DFT results

KBa2O6Br in R-3; PBEsol; volume 14.9 Å³ per atom
gray As, +4.5% uniaxial strain along [11-20]; r2SCAN+D3(BJ); volume 21.8 Å³ per atom [observed: unstrained As (R-3m): volume = 21.33 Å³/atom (78 K, diffraction)]
ZrNi2Cd5 in I4/mmm; r2SCAN; volume 17.9 Å³ per atom
Sn2Ta2O7 in C2/m; r2SCAN; volume 14.0 Å³ per atom [observed: Sn2Ta2O7 (Fd-3m): volume = 13.08 Å³/atom (diffraction)]
YSc4GaN6 in P2/m, +1.5% uniaxial strain along [100]; SevenNet-l3i5 (machine-learned potential); volume 11.9 Å³ per atom
Cd3HgTe4 in Fmm2, +1.5% uniaxial strain along [110]; Stillinger-Weber (force field); volume 34.1 Å³ per atom
CSe2 in P4_2/mnm, at 3 GPa; r2SCAN+D3(BJ); volume 24.0 Å³ per atom
Pb5ZnSTe5 in P3m1; PBEsol; volume 38.9 Å³ per atom
Ti3TaAl2C2 in P3m1, +0.75% biaxial strain in the (10-10) plane; PBEsol; volume 13.9 Å³ per atom
In3AlP3As in P3m1, -0.75% biaxial strain in the (0001) plane; GFN1-xTB (tight binding); volume 25.1 Å³ per atom
Ga7P4Sb3 in R3m; PBEsol; volume 23.6 Å³ per atom
Ba3W2O9 in R-3m, at 1.5 GPa; HSE06; volume 14.0 Å³ per atom [observed: Ba3W2O9 (R-3c) at ambient pressure: volume = 14.80 Å³/atom (diffraction)]
Zr3B2 in P4/mbm; r2SCAN; volume 15.2 Å³ per atom
Na2CuSbS4 in Amm2, +1.5% biaxial strain in the (001) plane; r2SCAN; volume 25.3 Å³ per atom
Fe3Co3PdNi5 in Pmm2, at 12 GPa; PET-OMat-S (machine-learned potential); volume 10.5 Å³ per atom
PdAu2 in C2/m; r2SCAN; volume 16.7 Å³ per atom